DFT results

At the PBEsol level, intermetallic Co2PtNi3 (R-3m, No. 166) shows a mean atomic volume of 11 Å³/atom. According to rVV10, C6H7N3OS (P2_1/c, No. 14) (at 2 GPa) has a mean atomic volume of 9 Å³/atom. In the lab, C6H7N3OS (P21/c) at ambient pressure shows a volume of 10.95 Å³/atom (293 K, diffraction).